Simulation summary

Q: What does DFT-HSE06 give for In2Al3As5 (space group I-4m2) (remark: without LO-TO splitting)?
A: The highest zone-center phonon is 378 cm⁻¹.

Task: estimate the mBEEF result for AuCrS2 (space group R-3m).
Answer: theoretical band gap 1.30 eV

Task: estimate the DFT (LDA) result for ordered Sc0.5In0.5N (space group I41/amd).
Answer: hole mass (harmonic mean over directions) 0.513 m_e

Task: estimate the DFT-PBEsol result for YScP2 (space group R-3m).
Answer: density of states within about 0.2 eV of the Fermi level 0.131 states/eV per atom, shear modulus (Hill average) 63.23 GPa, Young's modulus (Hill average) 155.9 GPa, elastic constant C11 177.1 GPa, elastic constant C12 49.35 GPa and elastic constant C13 65.64 GPa

Q: What does DFT-HSE06 give for CdGaSbSe (space group R3m)?
A: The lowest optical phonon at the zone centre (negative if imaginary) is 42.77 cm⁻¹.

Task: estimate the HSEsol result for LuAu4Sn (space group P6/mmm).
Answer: volume 19.6 Å³ per atom

Task: estimate the DFT-PBEsol result for Al2PtPd (space group P4/mmm).
Answer: density of states within about 0.2 eV of the Fermi level 0.332 states/eV per atom, mean Fermi velocity 9.272 10⁵ m/s, shear modulus (Hill average) 44.10 GPa, Young's modulus (Hill average) 122.6 GPa, elastic constant C11 202.3 GPa and elastic constant C12 180.2 GPa

Q: What does DFT-PBEsol give for Nb2Pb (space group I4/mmm) (remark: without LO-TO splitting)?
A: The highest zone-center phonon is 205 cm⁻¹.

Q: What does DFT-HSE06 give for Mo2Ru3Cu2Rh (space group Amm2)?
A: The volume is 13.4 Å³ per atom.

Q: What does DFT-PBEsol give for HfTaGe (space group Fmmm)?
A: The longitudinal speed of sound in a polycrystal is 4.863 km/s, the transverse speed of sound in a polycrystal is 2.854 km/s and the elastic Debye temperature is 362.9 K.

Q: What does DFT-PBEsol give for PbAl4Sb4S (space group R3m) (remark: without LO-TO splitting)?
A: The highest zone-center phonon is 418 cm⁻¹.

Q: What does DD-r²SCANH give for Rb2HfF6 (space group Fm-3m)?
A: The theoretical band gap is 13.03 eV.

Q: What does HISS give for Zr6Ti4AgPd (space group I4/mmm)?
A: The theoretical band gap is 0.00 eV.

Q: What does DFT-HSE06 give for LaPt3Al2 (space group P6/mmm) (+2.25% shear strain between [0001] and [11-20]) (remark: without LO-TO splitting)?
A: The highest zone-center phonon is 373 cm⁻¹.

Task: estimate the DFT-PBEsol result for MoCo5 (space group P-62m).
Answer: elastic constant C13 159.9 GPa, elastic constant C33 510.2 GPa, elastic constant C44 121.2 GPa, largest spin moment on one atom 0.888 μB, Poisson's ratio (Hill average) 0.290 and longitudinal speed of sound in a polycrystal 6.681 km/s

Q: What does r²SCAN+rVV10 give for 3R-TaSe2 (at 6 GPa)?
A: The volume is 20.2 Å³ per atom.
Experimentally, TaSe2 (P63/mmc) at ambient pressure has a volume of 21.75 Å³/atom (diffraction).